DFT results

Q: What does r²SCAN give for triclinic Be8 Cd15 Nb1 O24 (space group P1)?
A: The volume per atom is 12 Å³ per atom.

Task: estimate the r²SCAN result for orthorhombic Ca4 Cu3 Pt1 (space group Pmm2).
Answer: volume per atom 23 Å³ per atom

Q: What does HSE06 give for orthorhombic iron phosphate (space group Cmcm)?
A: The volume per atom is 11 Å³ per atom.
Experimentally, FePO4 (P3121) has a volume of 13.94 Å³/atom (diffraction).

Q: What does GGA-PBEsol give for tetragonal Be1 Ni2 (space group I4/mmm)?
A: The volume per atom is 9 Å³ per atom.

Task: estimate the HSE06 result for ramsdellite titanium dioxide.
Answer: volume per atom 11 Å³ per atom
Experimentally, it has a volume of 11.43 Å³/atom (diffraction).

Q: What does r²SCAN give for trigonal Ba3 Fe1 Nb2 O9 (space group P3̄m1)?
A: The volume per atom is 14 Å³ per atom.

Q: What does r2SCAN+rVV10 give for orthorhombic Cd1 Dy1 Rb1 Se3 (space group Cmcm)?
A: The volume per atom is 29 Å³ per atom.

Q: What does r²SCAN give for triclinic As1 Ca16 O48 Sn15 (space group P1̄)?
A: The volume per atom is 12 Å³ per atom.

Q: What does r²SCAN give for trigonal Al15 Ga32 In1 O72 (space group P3)?
A: The volume per atom is 9 Å³ per atom.

Q: What does r²SCAN give for tetragonal Cd1 Li2 O4 Ti1 (space group I4̄m2)?
A: The volume per atom is 11 Å³ per atom.

Task: estimate the r2SCAN+rVV10 result for triclinic As7 Cu1 In24 Se48 (space group P1).
Answer: volume per atom 27 Å³ per atom

Q: What does r2SCAN+rVV10 give for cubic Ba1 O6 Sr1 W1 Zn1 (space group F4̄3m)?
A: The volume per atom is 13 Å³ per atom.

Task: estimate the r²SCAN result for tetragonal Fe1 Ge1 V2 (space group P4₂/mmc).
Answer: volume per atom 13 Å³ per atom

Q: What does r2SCAN+rVV10 give for orthorhombic lanthanum indate?
A: The volume per atom is 14 Å³ per atom.
Experiment gives it a volume of 13.97 Å³/atom (295 K, diffraction).

Task: estimate the r2SCAN+rVV10 result for orthorhombic Mo1 O36 W11 (space group Pmmm).
Answer: volume per atom 15 Å³ per atom

Task: estimate the r2SCAN+rVV10 result for monoclinic Cr2 Mn1 Te4 (space group C2/m).
Answer: volume per atom 25 Å³ per atom

Task: estimate the r²SCAN result for tetragonal Ni2 Th1 Zn9 (space group I4₁/amd).
Answer: volume per atom 15 Å³ per atom

Task: estimate the r2SCAN+rVV10 result for Sc4Sb3Se (space group R-3m).
Answer: volume per atom 24 Å³ per atom

Task: estimate the r²SCAN result for rhombohedral Ba₂BiSbO₆.
Answer: volume per atom 16 Å³ per atom
In the lab, it shows a volume of 15.66 Å³/atom (diffraction).

Q: What does HSE06+D3 give for AgIn3As2Te2 (space group P-4m2)?
A: The volume per atom is 30 Å³ per atom.

Q: What does r²SCAN give for monoclinic B1 Ge4 N7 Ti16 (space group Pm) (non-spin-polarized)?
A: The volume per atom is 12 Å³ per atom.

Task: estimate the r²SCAN result for tetragonal Cu4 Sc1 Sn1 (space group I4̄m2) (non-spin-polarized).
Answer: volume per atom 15 Å³ per atom

Task: estimate the r2SCAN+rVV10 result for monoclinic Ba1 Cs2 O7 P2 (space group P2₁/c).
Answer: volume per atom 18 Å³ per atom
In experiments on it, the volume is 18.54 Å³/atom (296 K, diffraction).

Task: estimate the r²SCAN result for HfSb2 (space group C2/m).
Answer: volume per atom 25 Å³ per atom
When HfSb2 (Pnnm) is measured, the volume is 24.00 Å³/atom (diffraction).

Q: What does HSE06 give for alpha-sodium metavanadate (space group C2/c)?
A: The volume per atom is 14 Å³ per atom.
In the lab, NaVO3 (Cc) shows a volume of 13.74 Å³/atom (diffraction).

Task: estimate the r2SCAN+rVV10 result for orthorhombic Ag2 Ge1 S1 Se2 (space group Cmc2₁).
Answer: volume per atom 24 Å³ per atom

Task: estimate the r2SCANh result for triclinic Ge7 O32 Sr16 W1 (space group P1).
Answer: volume per atom 15 Å³ per atom

Task: estimate the B3LYP result for tetragonal Ag16 Al8 B7 Ga1 S32 (space group I4̄).
Answer: volume per atom 20 Å³ per atom

Q: What does r2SCAN+D4 give for orthorhombic C2 O1 (space group Cmcm)?
A: The volume per atom is 7 Å³ per atom.

Task: estimate the r²SCAN result for Zr16BC15 (space group Im-3m) (no spin).
Answer: volume per atom 13 Å³ per atom

Q: What does r²SCAN give for tetragonal Ge2 Ho1 Rh2 (space group I4/mmm)?
A: The volume per atom is 17 Å³ per atom.

Q: What does r2SCAN+rVV10 give for Ba3La3Cu6O14 (space group Fmm2)?
A: The volume per atom is 13 Å³ per atom.